DFT results

V$_{2}$SBr$_{4}$ (C2/c); r2SCAN+U+rVV10; largest local moment: 1.82 μB; μ$_{0M}$: 0.00 T; ferromagnetic stabilization energy relative to the lowest competing magnetic order: -4 meV per magnetic atom
K$_{2}$Mn$_{3}$V$_{2}$O$_{8}$(CO$_{3}$) (P6$_{3}$/m); r2SCAN+U (remark: the magnetic order is undecided); largest local moment: 4.17 μB; μ$_{0M}$: 0.00 T; ferromagnetic stabilization energy relative to the lowest competing magnetic order: -39 meV per magnetic atom
Li$_{2}$FeO$_{3}$ (Fddd); DFT-HSE06; largest local moment: 3.16 μB; μ$_{0M}$: 0.00 T; ferromagnetic stabilization energy relative to the lowest competing magnetic order: -53 meV per magnetic atom
NbWCl$_{6}$ (C2); r2SCAN+U+rVV10; largest local moment: 1.55 μB; μ$_{0M}$: 0.00 T
Eu$_{2}$CrO$_{4}$ (I4/mmm); r2SCAN+rVV10; largest local moment: 6.34 μB; μ$_{0M}$: 0.00 T; spin polarization ratio at the Fermi energy (absolute value): 0.0 %; ferromagnetic stabilization energy relative to the lowest competing magnetic order: -29 meV per magnetic atom
Rb2CrSiTe4 (I222); DFT-r2SCAN; largest local moment: 3.69 μB; μ$_{0M}$: 0.00 T; ferromagnetic stabilization energy relative to the lowest competing magnetic order: -14.9 meV per magnetic atom
YMnB$_{4}$ (Cmmm); DFT-r2SCAN; largest local moment: 2.28 μB; μ$_{0M}$: 0.00 T; spin polarization ratio at the Fermi energy (absolute value): 0.0 %; ferromagnetic stabilization energy relative to the lowest competing magnetic order: -23 meV per magnetic atom
FeNi$_{3}$Be$_{4}$ (P4/mmm); DFT-r2SCAN; largest local moment: 1.66 μB; μ$_{0M}$: 0.00 T; spin polarization ratio at the Fermi energy (absolute value): 0.0 %; ferromagnetic stabilization energy relative to the lowest competing magnetic order: -25 meV per magnetic atom
NaMnF4 (C2/m); DFT-HSE06; largest local moment: 3.25 μB; μ$_{0M}$: 0.58 T; ferromagnetic stabilization energy relative to the lowest competing magnetic order: 0.0 meV per magnetic atom [expt.: NaMnF4 (P21/c): ordered moment = 3.5 μB (for Mn, 4 K, neutron powder diffraction)]
V2O(PO4) (I41/amd); r2SCAN+U; largest local moment: 1.92 μB; μ$_{0M}$: 0.65 T; spin polarization ratio at the Fermi energy (absolute value): 100 %; ferromagnetic stabilization energy relative to the lowest competing magnetic order: 13 meV per magnetic atom [expt.: V2O(PO4) (C2/c): ordered moment = 1.4 μB (single crystal, for V, 4 K, single-crystal neutron diffraction); VP0.5O2.5 (alloy, C2/c): saturation moment per atom = 0.0675 μB (2 K, magnetisation)]
Na$_{3}$Fe$_{2}$CuAs$_{3}$ (Cmme); DFT-r2SCAN; largest local moment: 3.04 μB; μ$_{0M}$: 0.00 T; ferromagnetic stabilization energy relative to the lowest competing magnetic order: -233 meV per magnetic atom
iron(II) sulfide (P4$_{2}$/mnm); DFT-r2SCAN; largest local moment: 3.08 μB; μ$_{0M}$: 0.00 T; spin polarization ratio at the Fermi energy (absolute value): 0.0 %; ferromagnetic stabilization energy relative to the lowest competing magnetic order: -196 meV per magnetic atom [expt.: FeS (hexagonal): ordered moment = 4 μB (for Fe, neutron diffraction)]
SrCuMn$_{2}$O$_{6}$ (Cmmm); r2SCAN+U; largest local moment: 2.62 μB; μ$_{0M}$: 0.54 T; ferromagnetic stabilization energy relative to the lowest competing magnetic order: -26 meV per magnetic atom
chromium oxyhydroxide (P2$_{1}$3); DFT-PBE; largest local moment: 2.38 μB; μ$_{0M}$: 0.00 T; ferromagnetic stabilization energy relative to the lowest competing magnetic order: -1 meV per magnetic atom
iron tetrapolyvanadate (C2); r2SCAN+U; largest local moment: 3.87 μB; μ$_{0M}$: 0.00 T; ferromagnetic stabilization energy relative to the lowest competing magnetic order: -8.5 meV per magnetic atom
Cu$_{5}$FeS$_{4}$ (P$\bar{4}$2m); DFT-r2SCAN; largest local moment: 3.35 μB; μ$_{0M}$: 0.00 T; ferromagnetic stabilization energy relative to the lowest competing magnetic order: -82 meV per magnetic atom